DFT results

According to r2SCAN+U, Mo2Si2O7 in C2/m, no. 12 has a modulus of rigidity of 73 GPa and an E of 194 GPa.
According to r2SCAN+U, ordered CrBr1.5Cl1.5 in R32, no. 155 has a modulus of rigidity of 21 GPa and an E of 51 GPa.
According to DFT-r2SCAN, the (311) surface of CaCO3 in C2221 (remark: may be polar) has a specific surface energy of 1.2 J/m^2. Experiment gives CaCO3 (R-3c) a surface energy of 0.23 J/m² (single crystal, solid-vapour).
According to DFT-r2SCAN, GdTaO4 in P2/c has a largest atom-resolved magnetic moment of 6.87 μ_B, a magnetic polarization J of 0.00 T and a ferromagnetic stabilization energy relative to the lowest competing magnetic order of -1 meV per magnetic atom. Experimentally, GdTaO4 (C2/c) has a saturation moment per atom of 1.147 μB (powder, saturating magnetisation at 2 K and 9 T).
According to DFT-r2SCAN, BiOsTcO6 in P-31c has a K0 of 148 GPa.
According to DFT-r2SCAN, GaTiN2 in P3m1, no. 156 has a crystal density of 5.78 g/cm3, an energy relative to the most stable decomposition products of 54 meV/atom and an electronic DOS g(EF) of 0.21 per eV per atom.
According to DFT-r2SCAN, Ti2RuO6 in Pmn21 has an enthalpy of formation of -2.6 eV/atom.
According to DFT-r2SCAN, Na4WO5 in P-1, no. 2 has a K0 of 70 GPa.
According to r2SCAN+U, CuCoScF7 in C222_1, no. 20 has an enthalpy of formation of -2.9 eV/atom.
At the r2SCAN+rVV10 level, PtIn2Te5 in P-3m1, no. 164 shows an enthalpy of formation of -0.4 eV/atom.
According to r2SCAN+rVV10, Pt3CTe in P21 has a theoretical band gap of 0.0 eV.
At the DFT-r2SCAN level, Cu3Zn2O5 in P-4m2 shows a largest atom-resolved magnetic moment of 0.60 μ_B, a magnetic polarization J of 0.00 T and a ferromagnetic stabilization energy relative to the lowest competing magnetic order of -42.3 meV per magnetic atom.
At the r2SCAN+U level, Gd2Ni2O5 in P4/mmm, no. 123 (remark: not an altermagnet) shows a current spin polarization along the optimal direction of 0.00 %, a largest altermagnetic splitting between spin-up and spin-down bands of 0.00 eV and a mean altermagnetic spin-splitting energy ⟨ΔE⟩ of 0.000 eV.
At the HSE06+D3 level, Bi4As2S3 in P-3m1, no. 164 (remark: without spin-orbit coupling) shows a theoretical band gap of 0.0 eV.
At the DFT-r2SCAN level, SrAl3Ge2 in R-3m, no. 166 shows an enthalpy of formation of -0.3 eV/atom.
According to r2SCAN+U, Cs4BiCu6SbF22 in Pm has an enthalpy of formation of -2.3 eV/atom.
At the DFT-r2SCAN level, Zr2RuO6 in Pc, no. 7 shows a crystal density of 6.31 g/cm3, a cohesive energy of 6.70 eV/atom and an electronic DOS g(EF) of 0.112 per eV per atom.
According to r2SCAN+U, Ca4TiO5 in Cmcm, no. 63 has a largest atom-resolved magnetic moment of 1.15 μ_B, a magnetic polarization J of 0.00 T and a ferromagnetic stabilization energy relative to the lowest competing magnetic order of -272 meV per magnetic atom.
At the DFT-r2SCAN level, indium (In) in Cmce, no. 64 shows a magnetization M of 0.0 μB per atom.
At the DFT-r2SCAN level, Co2In2Si3 in P3, no. 143 (remark: the magnetic order is undecided) shows a magnetization M of 0.1 μB per atom.
According to DFT-r2SCAN, Mn4Sn in I4/m, no. 87 has a magnetization M of 0.0 μB per atom.
At the DFT-r2SCAN level, the (0001) face of HfW4C5 in P6_3/mmc, no. 194 shows a specific surface energy of 4.1 J/m^2.
According to DFT-r2SCAN, Ba3RhSe5 in P4/mbm, no. 127 has a magnetization M of 0.0 μB per atom.
At the DFT-r2SCAN level, CaPd5C3 in P-3 shows a crystal density of 8.19 g/cm3, an energy relative to the most stable decomposition products of 63 meV/atom, a cohesive energy of 5.24 eV/atom and an electronic DOS g(EF) of 0.62 per eV per atom.
At the DFT-r2SCAN level, RhBF6 in P-1 shows an enthalpy of formation of -2.4 eV/atom.
According to AMSET (on r2SCAN's bands), BaAu2S2 in I4_1/amd, no. 141 (light: 405, lifetime: 1, gap: HSE06, bands: semilocal) has an electron mobility μn in the solar cell of 17.7 cm²/Vs and a hole mobility (μh) of the cell's absorber of 6.0 cm²/Vs.
At the PBEsol with ACBN0's U's level, α-manganese(II) telluride shows a ⟨U_p⟩ (ACBN0, most electronegative anion) of 3.2 eV.
At the DFT-r2SCAN level, CuMgMo2N3 in P1, no. 1 shows a largest atom-resolved magnetic moment of 1.20 μ_B, a magnetic polarization J of 0.00 T and a magnitude of the spin polarisation of the Fermi-level density of states of 0.00 %.
At the r2SCAN+rVV10 level, Li2TlBi in P6_3/mmc, no. 194 shows a K0 of 33 GPa.
According to diffusion Monte Carlo on cohesion (with LDA's fixed nodes, against r2SCAN), cesium strontium iodide (CsSrI3) in Pnma, no. 62 has a DMC correction to E_coh of 0.15 eV/atom.
At the r2SCAN+U level, Lu2Cu2O5 in Pna2_1, no. 33 shows a crystal density of 8.23 g/cm3 and an energy relative to the most stable decomposition products of 21 meV/atom.
According to r2SCAN+DMFT at 600 K with a fixed double counting, paramagnetic, Mn2Ir in Cmcm (double counting: fixed, kelvin: 600) has a paramagnetic DMFT band gap of 0.0 eV and a maximum root-mean-square z component of the instantaneous local moment in DMFT of 3.30 μ_B.